{"formula": "CaZn5", "sg": "P6/mmm", "xc": "r2SCAN", "calculated energy band gap [eV]": 0.0}
{"formula": "AgPdSn", "sg": "I4/mmm", "xc": "r2SCAN", "calculated energy band gap [eV]": 0.0}
{"formula": "In4TeSe2S", "sg": "P3m1", "case": "25% unlike-species pairs, P3m1 ordering", "xc": "r²SCAN+D3(BJ)-ATM", "calculated energy band gap [eV]": 0.7}
{"formula": "Si5C3Ge2", "sg": "I-4m2", "case": "at 6 gigapascals", "xc": "WC", "calculated energy band gap [eV]": 0.0}
{"formula": "intermetallic Al2Re", "sg": "P-3m1", "xc": "PBE", "calculated energy band gap [eV]": 0.0}
{"formula": "monoclinic nickel diphosphide", "sg": "C2/c", "case": "+1.6% (100) biaxial strain", "xc": "LDA", "remark": "doubtful: the k-points may have missed a band edge, or a crossing of bands", "calculated energy band gap [eV]": 0.2, "expt.": "unstrained NiP2 (monoclinic, C2/c): band gap 0.5 eV (polycrystal, thermal gap extrapolated to 0 K, resistivity vs temperature)"}
{"formula": "Ga2CO", "sg": "P3m1", "case": "at 2.5 GPa", "xc": "PBEsol", "calculated energy band gap [eV]": 0.0}
{"formula": "wolframite-type ScNbO4", "sg": "P2/c", "case": "+2% biaxial strain in the (001) plane", "xc": "rSCAN", "calculated energy band gap [eV]": 3.7, "expt.": "unstrained ScNbO4 (monoclinic wolframite-type, P2/c): band gap 4.8 eV (powder, UV-vis diffuse reflectance)"}
{"formula": "Mg3P2 (magnesium phosphide)", "sg": "P-3m1", "case": "-0.5% (0001) biaxial strain", "xc": "PBE0@PBE", "calculated energy band gap [eV]": 2.5, "expt.": "unstrained Mg3P2 (Ia-3): band gap 1.6 eV (approximate value)"}
{"formula": "Ge4SnSiN8", "sg": "R3m", "xc": "HSE06+D3(BJ)", "calculated energy band gap [eV]": 2.8}
{"formula": "ZrSiO4 (zirconium silicate)", "sg": "Cmmm", "xc": "GW (G₀W₀@PBE)", "calculated energy band gap [eV]": 3.2, "expt.": "ZrSiO4 (phase not stated): band gap 6.5 eV (approximate)"}
{"formula": "Ge5STe4", "sg": "Cm", "case": "+2.4% biaxial strain parallel to (001), zero out-of-plane strain", "xc": "GW (G₀W₀@PBE)", "calculated energy band gap [eV]": 0.6}
{"formula": "ZrTiO4", "sg": "I-4m2", "xc": "r2SCAN", "calculated energy band gap [eV]": 2.7, "expt.": "ZrTiO4 (alloy, Pbcn): band gap 3.65 eV (diffuse reflectance at room temperature)"}
{"formula": "cubic strontium titanate", "sg": "Pm-3m", "xc": "B3LYP", "calculated energy band gap [eV]": 3.7, "expt.": "band gap 3.26 eV (perovskite)"}
{"formula": "WMoS2Se2", "case": "2D form, uniaxial strain ε_xx = +0.8%, x ∥ shortest lattice vector", "xc": "HSE06", "calculated energy band gap [eV]": 2.0}
{"formula": "titanium tantalum oxide (TiTaO4)", "sg": "P-42_1m", "case": "-0.75% (001) biaxial strain", "xc": "HSE06", "calculated energy band gap [eV]": 1.7}
{"formula": "AlAs (aluminum arsenide)", "case": "keeping the AlP lattice", "xc": "HSE06@PBE", "calculated energy band gap [eV]": 1.9, "expt.": "unstrained AlAs (zinc blende, F-43m): band gap 2.2 eV (300 K)"}
{"formula": "stannite Cu2CdSnTe4", "xc": "HSE06", "calculated energy band gap [eV]": 0.6}
{"formula": "SeS", "sg": "C2", "case": "C2 order with 33% unlike pairs", "xc": "PBEsol+D3", "calculated energy band gap [eV]": 0.6}
{"formula": "intermetallic Li3Al2Bi2", "sg": "C2/m", "case": "+2% (010) biaxial strain", "xc": "PBEsol", "calculated energy band gap [eV]": 0.0}
{"formula": "BiSb3S6", "case": "sheet, on the lattice of BiSb3Se6", "xc": "HSE06@PBE", "calculated energy band gap [eV]": 1.1}
{"formula": "tetragonal perovskite barium titanate", "xc": "PBEsol", "calculated energy band gap [eV]": 1.8, "expt.": "band gap 3.3 eV (perovskite, approximate)"}
{"formula": "GeSi3O8", "sg": "P2/m", "case": "uniaxial strain ∥ [100]: -3.6%, transverse dimensions constant", "xc": "PBE0", "calculated energy band gap [eV]": 6.7}
{"formula": "24R-silicon carbide", "case": "+3% (0001) biaxial strain", "xc": "vdW-DF", "calculated energy band gap [eV]": 1.8, "expt.": "unstrained SiC (24R, R3m): band gap 2.73 eV"}